Computed values

Crystal, Symmetry, Case, expt., Method, Remark, Result
InGaAlP₃, P3m1, -, -, PET-OMAD-S (machine-learned potential), -, elastic constant C44 31.29 GPa
ZnHgSeTe, P3m1, -, -, SevenNet-0 (machine-learned potential), -, shear modulus (Hill average) 12.27 GPa; Young's modulus (Hill average) 33.60 GPa; elastic constant C11 57.37 GPa; elastic constant C12 36.02 GPa; elastic constant C13 31.59 GPa; elastic constant C33 72.05 GPa
BaSrTi₂O₆, P4/mmm, +2.4% (100) biaxial strain, -, DFT-PBEsol, -, "energy relative to the unstrained cell 14.35 meV/atom; mean in-plane stress, positive in tension 7.775 GPa"
CuCd₄As₃, P6̄m2, -, -, DFT-PBEsol, -, computed band gap 0.0 eV
AgPbN, P6₃mc, -, -, DFT-PBE, doubtful, density of states within about 0.2 eV of the Fermi level 0.115 states/eV per atom
Pt₃NiAl₄, R3, -0.5% (0001) biaxial strain, -, EAM (force field), without LO-TO splitting, highest zone-center phonon frequency 317 cm⁻¹
Ga₄TeSe₂S, R3m, +1.5% (0001) biaxial strain, -, PBE+D3(BJ), -, strain normal to the (0001) plane -1.055 %
Na₂TaNbO₆, R3, -, -, DFT-PBE, -, bulk modulus 115 GPa
Na₂Li₂OSe, R3̄m, -, -, DFT-PBEsol, -, mean electron effective mass 0.31 electron masses
Au₂HgGeS₄, I4̄2m, -, -, DFT-PBEsol, -, formation energy -0.1 eV per atom
ScGa₂Y₃N₆, C2/m, -, -, SevenNet-0 (machine-learned potential), -, formation energy -1.1 eV per atom
alpha-TeO2, P41212, -3% biaxial strain in the (100) plane, -, DFT-PBEsol, -, mean electron effective mass 0.78 electron masses
vacancy-ordered double perovskite Cs₂PdI₆, -, -, -, DFT-r2SCAN, -, computed smallest direct gap 0.198 eV
HfTiWN₃, P3m1, -, -, DFT-r2SCAN, -, density of states within about 0.2 eV of the Fermi level 0.432 states/eV per atom
W₂MoHfSi₅, Cm, -, -, LAK, -, volume 15 Å³ per atom
HgZn6O7, C2/m, -, -, DFT-PBE, doubtful, density of states within about 0.4 eV of the Fermi level 0.037 states/eV per atom
PtPdTe₄, P2₁/c, "+2.4% [001] uniaxial strain, lateral dimensions fixed", -, DFT-r2SCAN, -, mean distance to the nearest neighbour 2.745 Å; shortest distance from Te to its first shell of neighbours 2.736 Å; longest distance from Te to its first shell of neighbours 3.064 Å
Ti3SeS2, P-6m2, -0.5% uniaxial strain along [0001], -, rSCAN, doubtful, density of states within about 0.2 eV of the Fermi level 0.191 states/eV per atom
β-LiAl, Fd3̄m, -, "density = 1.725 g/cm³ (δ, cubic), a = 6.369 Å (300 K)", DFT-PBE, -, density 1.758 g/cm³; mean distance to the nearest neighbour 2.750 Å; lattice constant a 6.352 Å; mean distance from the Al site to its 8 nearest neighbours 2.750 Å
ordered Sn₀.₂₅Si₀.₇₅O₂, R3m, -, -, HSE06@PBE, -, computed smallest direct gap 5.120 eV
rock-salt InN, -, -, InN (P63mc): density = 6.81 g/cm³ (298 K), DFT-PBEsol, -, density 8.509 g/cm³; lattice constant a 4.650 Å
Co₂PdPtCu₄, P4mm, +0.75% (001) biaxial strain, -, MACE-MPA-0 (machine-learned potential), -, "energy relative to the unstrained cell 0.680 meV/atom; mean in-plane stress, positive in tension 1.110 GPa"
LiYS₂, R3̄m, -, "a = 3.898, c = 18.56 Å", DFT-PBE, -, density 3.253 g/cm³; mean distance to the nearest neighbour 2.733 Å; lattice constant a 3.908 Å; lattice constant c 18.52 Å; mean distance from the Li site to its 6 nearest neighbours 2.732 Å
InSbSeTe2, -, "sheet, -1% biaxial strain in its plane", -, DFT-PBE, -, "energy relative to the unstrained cell 1.900 meV/atom; mean in-plane stress, positive in tension -0.813 N/m"